First-principles data

rutile FeF2 (P42/mnm) | PET-OMat-S (machine-learned potential) | volume 12.8 Å³ per atom [measured: volume 12.16 Å³/atom (diffraction)]
diantimony tritelluride, 2D form, strained +1% along both in-plane axes | PET-MAD-S 1.6 (machine-learned potential) | wavenumber of the lowest-lying optical phonon at the Brillouin zone centre (negative if imaginary) 46.29 1/cm